Crystal  Symmetry  System  Functional  Result  experimental value
famatinite Cu$_{3}$SbS$_{4}$  I$\bar{4}$2m  -  HSEsol  calculated E$_{g}$ 0.77 eV  band gap = 0.74 eV (famatinite, 298 K)
Eu$_{2}$BiO$_{2}$  I4/mmm  -  r²SCAN  total magnetic moment per atom 2.51 Bohr magnetons per atom  -
HfAuCd  P$\bar{6}$2m  -  r²SCAN  crystallographic density D$_{x}$ 13.87 g/cc; energy relative to competing phases 61 meV per atom; E$_{coh}$ 3.95 eV per atom; electronic DOS g(E$_{F}$) 0.42 per eV per atom  -
pseudobrookite Fe$_{2}$TiO$_{5}$  -  compare: mixture  DFT-LDA  LDA equilibrium volume 10.67 Å³ per atom; LDA formation energy -2.091 eV per atom; maximum local magnetic moment (LDA) 3.15 Bohr magnetons  volume = 11.32 Å³/atom (diffraction), formation enthalpy = -2.2717 eV/atom (pseudobrookite, 298 K)
W9Ir9B2  Imm2  -  GGA-PBE  crystallographic density D$_{x}$ 19.76 g/cc; energy relative to competing phases 36 meV per atom; E$_{coh}$ 8.00 eV per atom; electronic DOS g(E$_{F}$) 0.47 per eV per atom  -
Sr2LuTaO6  I4/m  -  HSE  calculated smallest valence-to-conduction band separation at the same k-point 5.49 eV  -
Hf$_{2}$TaBe$_{3}$  P6$_{3}$/mmc  -  r²SCAN  cell volume per atom 14.6 Å³ per atom  -
MgBe$_{4}$O$_{5}$  I$\bar{4}$  -  r²SCAN  cell volume per atom 7.7 Å³ per atom  -
NiCl$_{2}$  I2$_{1}$2$_{1}$2$_{1}$  -  GGA-PBE  total magnetic moment per atom 0.00 Bohr magnetons per atom  -
PbMnF$_{6}$  R$\bar{3}$  -  r2SCAN+U  cell volume per atom 15.4 Å³ per atom  -
Sr$_{2}$LuGaO$_{5}$  Ima2  -  HSE  calculated E$_{g}$ 3.77 eV  -
t-Na$_{3}$SbS$_{4}$  -  -  r2SCANh  calculated E$_{g}$ 3.15 eV  -
LaVO$_{4}$  P6$_{4}$22  -  r²SCAN  cell volume per atom 17.9 Å³ per atom  LaVO4 (P21/c): volume = 13.91 Å³/atom (diffraction)
CaEu$_{4}$Br$_{4}$F$_{6}$  I4mm  -  r²SCAN  ΔH$_{f}$ -3.44 eV per atom  -
Hf$_{4}$OsCu$_{3}$  Im$\bar{3}$m  -  GGA-PBE  cell volume per atom 17.1 Å³ per atom  -
NaClO$_{4}$  I4$_{1}$/a  -  PBE0  total magnetic moment per atom 0.00 Bohr magnetons per atom  -